2H-MoSe₂ [P6₃/mmc, hexagonal] by revPBE+D3 → low-frequency dielectric constant 15.6; vs measured: static permittivity = 20 (in the basal plane)
TlBiS₂ [R-3m, rhombohedral] by revTPSS → volume 27.1 A^3/atom; vs measured: volume = 26.59 Å³/atom (295 K, diffraction)
hexagonal close-packed Lu by HSE06 hybrid DFT → a 3.527 Å, cell parameter along the c axis 5.677 Å; vs measured: a = 3.505, c = 5.549 Å (α, hP2, 298 K)
Nb3Br8 [R-3m] by B3LYP (remark: it relaxed far from the starting structure; in its own antiferromagnetic order) → magnetic moment per atom 0.00 μ_B/atom
pyrite FeS2 [Pa-3] by rev-vdW-DF2 → heat of formation -0.66 eV per atom; vs measured: formation enthalpy = -0.6156 eV/atom (pyrite, 298 K)
mixed-valence perovskite CsAuBr₃ by vdW-DF3-opt2 → a 7.679 Å, cell parameter along the c axis 11.269 Å; vs measured: a = 7.759, c = 11.308 Å (tetragonal distorted perovskite, powder X-ray diffraction)
K₂Zn(CN)₄ [Fd-3m, cubic] by optB88-vdW → C33 26.9 GPa, C44 2.7 GPa, C66 2.7 GPa
L21 Ru₂VGe by DFT (PBEsol) → heat of formation -0.37 eV per atom
ordered In₀.₅Al₀.₅P [I-42d, tetragonal] by DFT (PBEsol) → volume 22.7 A^3/atom
pyrite-type RuO₂ by LAK (remark: in its own antiferromagnetic order) → magnetic moment per atom 0.00 μ_B/atom
orthorhombic CaZrO3 [Pnma] by r²SCAN0 → calculated energy gap 6.85 eV
Tl₂Hg₃S₄ [C2/c, monoclinic] by DFT (PBEsol) → heat of formation -0.23 eV per atom
Ti₃GeC₂ [P6₃/mmc, hexagonal] by optB86b-vdW → magnetic moment per atom 0.00 μ_B/atom
rhombohedral Bi₂Te₃ [R-3m, rhombohedral] by DFT (PBEsol) → heat of formation -0.21 eV per atom; vs measured: formation enthalpy = -77.4 kJ/mol (298 K)
Ta₂NiS₅ [Cmcm, orthorhombic] by optB86b-vdW → a 3.387 Å, cell length b 12.200 Å, cell parameter along the c axis 15.070 Å; vs measured: a = 3.415, b = 12.146, c = 15.097 Å (orthorhombic, earlier experimental structure determination, on the paper's own axes)
Heusler Co₂TiAl [Fm-3m, cubic] by r²SCANh → heat of formation -0.63 eV per atom; vs measured: formation enthalpy = -220 kJ/mol, or -0.57 eV/atom (powder, 298 K, high-temperature direct synthesis calorimetry)